Calculated properties

formula, space group, system, theory, compression modulus [GPa], experiment
In₂BP₂As, "P3m1, no. 156", -, PBEsol, 72, -
NbO₂ (niobium dioxide), "Pa3̄, no. 205", -, MACE-MPA-0 (machine-learned potential), 250, "NbO2 (distorted rutile (alpha), I41/a): bulk modulus = 230 GPa (powder, equation of state from x-ray diffraction)"
NiAs-type PtSb, "P6₃/mmc, no. 194", -, PBE, 124, -
CdSc₂O₄, "Fd3̄m, no. 227", -, PBEsol, 153, -
LaPdSn, "F4̄3m, no. 216", -, PBEsol, 79, -
ScInN₂, "P3m1, no. 156", -, SevenNet-0 (machine-learned potential), 135, -
ilmenite-type potassium metaantimonate, -, -, LDA, 79, -
PdSe2, Pa-3, -, PET-OMat-S (machine-learned potential), 77, -
Rb₂WCl₆, "Fm3̄m, no. 225", on the lattice of Rb2WBr6, PBE, 4, -
Mn₂NiCd, "P4/mmm, no. 123", -, PET-OMat-S (machine-learned potential), 95, -
TiHfSi₄, "F222, no. 22", -, PET-OMAD-S (machine-learned potential), 134, -
Mn₆CuZnN₂, "P4/mmm, no. 123", -, SevenNet-0 (machine-learned potential), 116, -
Ti₂PtAg, "P4/mmm, no. 123", -, PET-OMat-S (machine-learned potential), 134, -
NbMoCo₄, "F4̄3m, no. 216", -, SevenNet-0 (machine-learned potential), 218, -
RuBi2, Pnnm, -, PET-MAD-S 1.6 (machine-learned potential), 102, -
NiCoS₂, "P3̄m1, no. 164", -, MACE-MPA-0 (machine-learned potential), 115, -
KYPt₂As₂, "Pmm2, no. 25", -, PET-MAD-S 1.6 (machine-learned potential), 71, -
MgZnO2, Cmmm, -, PBE, 113, -
zinc-blende SiGe, -, -, PET-MAD-S 1.6 (machine-learned potential), 78, -
wurtzite aluminum arsenide, -, -, GFN1-xTB (tight binding), 67, "AlAs (zincblende, F-43m): bulk modulus = 77 GPa"
zinc-blende SnGe, -, -, MACE-MPA-0 (machine-learned potential), 52, -
Y₂InGa₅, "I4/mmm, no. 139", -, MACE-MPA-0 (machine-learned potential), 62, -
VZn₂Al, "P4/mmm, no. 123", -, LDA, 145, -
RbGaF4, I-4m2, on the lattice of CsGaF4, LDA, 13, -
GeSi3O8, C2/m, -, MACE-MPA-0 (machine-learned potential), 261, -
SnHf₂SiO₈, "Immm, no. 71", -, MACE-MPA-0 (machine-learned potential), 197, -
Ru₂NiAg, "R3̄m, no. 166", -, PET-OMat-S (machine-learned potential), 197, -
KHgCl₃, "Pm3̄m, no. 221", -, optB88-vdW, 34, -
rock-salt VN, Fm-3m, -, PBEsol, 348, "VN (B1, Fm-3m): bulk modulus = 268 GPa (film on MgO substrate)"
B2 AgSc, -, -, PBE, 82, -
TiZrO₄, "Cmmm, no. 65", at 5 GPa, MACE-MPA-0 (machine-learned potential), 227, "TiZrO4 (columbite-type (alpha-PbO2), disordered cations, Pbcn): bulk modulus = 144 GPa (ceramic, 300 K, high-pressure x-ray diffraction)"
wurtzite CdSe, P63mc, -, MACE-MPA-0+D3(BJ) (machine-learned potential), 44, bulk modulus = 55 GPa